When MgCdZn4O6 [P3] (-1.5% isotropic strain within the (0001) plane) is calculated with GW (G₀W₀@r²SCAN), the computed band-gap energy is 2.5 eV. We ran WC on AuSe [I4/m] and found that its density of states within about 0.2 eV of the Fermi energy is 0.288 states/eV per atom. When cubic pyrochlore Ca2Ta2O7 (under uniaxial strain of -1.6% in the [111] direction) is calculated with PET-MAD-S 1.6 (machine-learned potential), the volume is 13 Å³ per atom. As measured, unstrained Ca2Ta2O7 (Fd-3m) has a volume of 12.67 Å³/atom (diffraction). We ran GGA-PBEsol on Mn3FeAl4 [P4/mmm] and found that its frequency of the lowest Γ-point optical mode (negative values denote imaginary frequencies) is 128.6 1/cm. When KHF2 [P63/mmc] (in the TlHF2 lattice) is calculated with HSE, the CBM effective mass is 0.67 m0. We ran r²SCAN+rVV10 on PtVMoTe6 [Cm] and found that its volume is 25 Å³ per atom. When Y2SiO5 [Pnma] is calculated with r²SCAN, the computed smallest direct gap is 5.114 eV. When Y2SiO5 (C2/c) is measured, the optical gap is 6.69 eV (8 K). When CaCdCu4O6 [Pmm2] (+1% biaxial strain in the (001) plane) is calculated with GGA-PBEsol, the density of states within about 0.4 eV of the Fermi energy is 0.294 states/eV per atom, the strain-induced change in total energy is 1.132 meV per atom and the ⟨σ∥⟩ (tension positive) is 1.614 GPa. We ran vdW-DF-C09 on Nb8Ru [I4/mmm] and found that its density of states within about 0.2 eV of the Fermi energy is 0.950 states/eV per atom. We ran PET-OMAD-S (machine-learned potential) on MgRh4Al3 [Cmmm] and found that its incompressibility is 174 GPa. When Zr2FeRh [Cmmm] is calculated with r²SCAN, the total magnetic moment per atom is 0.2 μ_B/atom. When Zr3Ta5N8 [Amm2] is calculated with r²SCAN+SOC, the density of states within about 0.4 eV of the Fermi energy is 0.326 states/eV per atom. When Pb2AlNbO6 [Fm-3m] (+2.4% uniaxial strain along [110]) is calculated with SevenNet-0+D3(BJ) (machine-learned potential), the strain-induced change in total energy is 4.584 meV per atom and the tension-positive uniaxial stress is 4.964 GPa. We ran PET-OMAD-S (machine-learned potential) on CaCu6Si2 [P4/mmm] and found that its frequency of the lowest Γ-point optical mode (negative values denote imaginary frequencies) is 53.09 1/cm. When Cr5Fe3 [Cmmm] is calculated with GGA-PBEsol, the polycrystalline longitudinal elastic wave velocity vl is 7.112 km s⁻¹, the shear sound speed (polycrystalline) is 3.796 km s⁻¹ and the elastic-constant Debye temperature TD is 568.6 K. We ran HSE12s on quaternary Heusler CrFeCoGe (-0.8% isotropic strain within the (001) plane) and found that its computed band-gap energy is 0.0 eV. We ran SCAN on NiGe2 [Cmce] and found that its density of states within about 0.4 eV of the Fermi energy is 0.357 states/eV per atom. When SrO2 [I4/mmm] (+2% [100] uniaxial strain, lateral dimensions fixed) is calculated with GGA-PBEsol, the strain-induced change in total energy is 2.896 meV per atom and the tension-positive uniaxial stress is 3.351 GPa. When Co2WSi3 [P-4m2] is calculated with PET-OMat-S (machine-learned potential) (remark: without LO-TO splitting), the top zone-centre optical mode is 386 1/cm. We ran GGA-PBEsol on ordered Mg0.25Zn0.75O [Cm] and found that its hole effective mass mh* harmonically averaged over directions is 0.644 m0. We ran AM05 on Sc2TiCu [P4/mmm] and found that its density of states within about 0.2 eV of the Fermi energy is 1.182 states/eV per atom and its mean Fermi speed is 2.362 10⁵ m/s. We ran PBEsol+DMFT on Ba2FePbO6 [P4/mmm] and found that its largest persistent d-electron local moment in the paramagnet is 3.768 μB and its maximum instantaneous local moment of a d shell is 3.921 μB. When VNi5 [Cmmm] (under uniaxial strain of -3% in the [001] direction) is calculated with SevenNet-0 (machine-learned potential), the volume is 11 Å³ per atom. When Cd3Be2Se4Te [R3m] is calculated with GGA-PBEsol (remark: doubtful: the gap is so narrow that the bands may be crossed or inverted), the computed band-gap energy is 0.1 eV. We ran GGA-PBEsol on MgPd2Zn [P4/mmm] (P4/mmm order with 67% unlike pairs) and found that its computed band-gap energy is 0.0 eV. We ran DFT-LDA on B1 CdO and found that its density of states within about 0.2 eV of the Fermi energy is 0.245 states/eV per atom and its mean Fermi speed is 2.346 10⁵ m/s. When LaLuS3 [Pnma] is calculated with r²SCAN, the hole effective mass mh* harmonically averaged over directions is 0.527 m0. When Pd3Ni5 [Cmmm] is calculated with r²SCAN, the density of states within about 0.2 eV of the Fermi energy is 1.273 states/eV per atom, the spin polarization ratio near the Fermi energy is -78.93 % and the highest spin moment of any atom is 0.903 μB. We ran HLE17 on CaCu2Al [P63/mmc] and found that its density of states within about 0.2 eV of the Fermi energy is 0.426 states/eV per atom. When ordered GaAlTe2.5Se0.5 [P1] is calculated with vdW-DF3-opt1, the computed smallest direct gap is 1.024 eV. When CaMnO2 [P4/mmm] (in the CaFeO2 lattice) is calculated with r²SCAN, the computed band-gap energy is 0.0 eV. When 2H-YCuO2 [P63/mmc] (-1.5% biaxial strain in the (0001) plane) is calculated with r²SCANh, the computed band-gap energy is 3.8 eV. As measured, unstrained YCuO2 (phase not stated) has an optical gap of 3.5 eV.